Compound & Space group & System & Theory & Remark & Result & observed \\
\hline
MgO$_8$Cl$_2$ & No. 14 & neutral missing O atom (site 4 of 4), 44-atom supercell & DSH & - & theoretical maximum gap around the Fermi energy 9.976 eV; theoretical occupied-unoccupied gap 9.976 eV & - \\
VPt$_2$SSe$_5$ & - & neutral missing Se atom (site 5 of 5) in a sheet, relative to the pure elements, supercell of 27 atoms & PBEsol & - & energy of formation 1.2 eV & - \\
CoNi$_5$Ge$_2$ & No. 55 & - & HSE06 & - & DOS within ~0.4 eV of E$_F$ 0.258 states/eV per atom; spin polarization near the Fermi level 31.53 %; largest local spin magnetic moment μ$_{spin}$ 1.572 μ_B & - \\
cubic Laves phase GdNi$_2$ & - & Lu substitutional on Gd, substitution level 1/8 & r2SCAN & doubtful: it includes the strain energy of another functional's geometry & energy of substitution -0.4 eV & - \\
Hf6CuTe2 & P-62m & (10-10) surface, 19.5 Å film & r²SCAN+D3(BJ)-ATM & - & γ$_{surf}$ 1.6 J/m2 & - \\
BaAu$_2$SnS$_4$ & No. 23 & O substitutional on S, substitution level 1/16 & MACE-MPA-0 (machine-learned potential) & - & energy of substitution -1.0 eV & - \\
diiron silicide (11-20) surface & No. 164 & slab thickness = 3.9 Å & PBEsol+SOC & - & magnetization M 1.3 μB/atom & - \\
Ru$_2$Rh$_3$Pt$_4$ (001) surface & No. 12 & slab thickness = 11.6 Å & HSE06 & - & theoretical energy gap 0.0 eV & - \\
HgBiAs & No. 156 & - & PBEsol & - & elastic-constant Debye temperature T$_D$ 141.4 K & - \\
ZnIn2S4 & P63mc & - & PET-MAD-S 1.6+D3(BJ) (machine-learned potential) & - & atomic volume 23 Å^3/atom & volume 22.63 Å³/atom (diffraction) \\
Pd12AuBi3 & P4/mmm & Zn substituting for Pd (site 2 of 5), 1 in 24 & PBEsol & - & DOS within ~0.4 eV of E$_F$ 0.574 states/eV per atom & - \\
Ba2TiSnO6 & Fm-3m & neutral Ti-on-Sn antisite, 40-atom cell & B3LYP & - & theoretical maximum gap around the Fermi energy 4.703 eV; theoretical occupied-unoccupied gap 4.703 eV & - \\
Ba2Bi & I4/mmm & - & PBEsol & - & heat of formation -0.8 eV per atom & - \\
CoCu$_8$ & No. 139 & - & MEAM (force field) & - & shear modulus (VRH average) 54.20 GPa; aggregate Young's modulus Y (VRH) 144.9 GPa; C11 241.6 GPa; C12 77.46 GPa; C13 125.2 GPa; C33 189.7 GPa & - \\
BSi2P & I-42d & Ga substituting for B, 1 in 10 & r2SCAN & - & energy of substitution 1.3 eV & - \\
Cu2CdSnTe4 & I-42m & Fe substituting for Cu, 25% Fe & optPBE-vdW & doubtful: the moment doesn't fit the electron count, so bands are partly filled on this k-mesh & total magnetization of the cell 3.125 μ_B; largest local spin magnetic moment μ$_{spin}$ 2.829 μ_B & - \\
ZnInPS (11-20) surface & No. 160 & slab thickness = 16.0 Å & HSE06 & - & theoretical energy gap 2.1 eV & - \\
Hg$_3$Zn$_5$S$_4$Te$_4$ & No. 6 & - & r2SCAN & - & unit-cell parameter a 7.301 Å; lattice parameter b 4.186 Å; c lattice constant 13.92 Å & - \\
BiGeSbTe4 & Cm, no. 8 & - & r²SCAN+rVV10 & doubtful: it includes the strain energy of another functional's geometry & mixing enthalpy with respect to R3m GeSb$_2$Te$_4$ and R3m GeBi$_2$Te$_4$ 1.390 meV atom⁻¹ & - \\
Au$_2$Ag$_3$Zn$_6$ (100) surface & No. 12 & slab thickness = 18.7 Å & PBEsol & - & DOS within ~0.2 eV of E$_F$ 0.286 states/eV per atom & - \\
BaAuSn3 & I4mm & In substituting for Au, 1 in 5 & PBEsol & - & DOS within ~0.4 eV of E$_F$ 0.352 states/eV per atom & - \\
CrIr5 & Amm2 & - & MACE-MPA-0 (machine-learned potential) & - & bulk modulus B$_0$ 351 GPa & - \\
TiPtNiZn & I-4m2 & (100) surface, 7.6 Å film & r2SCAN & - & average nearest-neighbour interatomic distance 2.554 Å; slab thickness between the outermost nuclei 6.211 Å; shortest interatomic distance d$_{min}$ 2.473 Å & - \\
Y$_3$FeAl$_3$Si$_2$ & No. 189 & - & r2SCAN & - & DOS within ~0.4 eV of E$_F$ 0.442 states/eV per atom & - \\
D019 Fe$_3$Ga & No. 194 & Ru substitutional on Fe, substitution level 1/18 & PBEsol & - & energy of substitution 0.3 eV & - \\
CrCo & Pmma & - & PBEsol & - & unit-cell parameter a 3.971 Å; lattice parameter b 2.457 Å; c lattice constant 4.307 Å; density 8.767 g/cc; average nearest-neighbour interatomic distance 2.429 Å; mean nearest-neighbour (NN) distance of chromium for a coordination number of 12 2.459 Å & - \\
In2GaP3 & Pmm2 & Ge substituting for P (site 4 of 4), 1 in 12 & PBEsol & - & energy of substitution 1.4 eV & - \\
ScSH & No. 187 & - & HSE06 & - & theoretical energy gap 1.7 eV & - \\
AlGaN2 & P3m1 & neutral Al vacancy (site 1 of 2), 32-atom cell & rSCAN & - & total magnetization of the cell 3 μ_B; largest local spin magnetic moment μ$_{spin}$ 0.544 μ_B & - \\
BaSr2Te2S & C2/c & - & LDA & doubtful: it includes the strain energy of another functional's geometry & mixing enthalpy with respect to C2/c BaSr$_2$S$_3$ and C2/c BaSr$_2$Te$_3$ 42.98 meV atom⁻¹ & - \\
SnPt$_2$STe$_4$Se & No. 8 & - & r²SCAN+D3(BJ) & - & heat of formation -0.3 eV per atom & - \\
Ag$_2$HgSnS$_2$Se$_2$ & No. 5 & Br substitutional on S, substitution level 1/8 & LDA & doubtful: it includes the strain energy of another functional's geometry & energy of substitution 0.1 eV & - \\